Computed values

crystal & space group & system & measured & theory & volume [Å³/atom] \\
\hline
zinc-blende AlP & #216 & +1.5% biaxial strain in the (001) plane & - & GFN1-xTB (tight binding) & 21.8 \\
AsGa & - & - & volume = 22.59 Å³/atom (diffraction) & r²SCAN & 22.9 \\
zinc-blende BP & #216 & +0.8% uniaxial strain along [001] & unstrained BP (F-43m): volume = 11.77 Å³/atom (diffraction) & DFT-LDA & 11.4 \\
rhombohedral CuInS2 & #166 & - & CuInS2 (I-42d): volume = 21.22 Å³/atom (diffraction) & GGA-PBE & 23.5 \\
trigonal GaInP2 & #156 & +1.2% uniaxial strain along [0001] & - & PW91 & 23.9 \\
tetragonal MoTa3 & #123 & - & - & GGA-PBE & 17.6 \\
cubic antiperovskite Ca3NSb & - & -0.8% uniaxial strain along [001] & unstrained Ca3NSb (Pm-3m): volume = 22.87 Å³/atom (diffraction) & PET-OMAD-S (machine-learned potential) & 22.0 \\
cubic BiCs3 & #225 & - & - & r2SCAN+D3(BJ) & 50.0 \\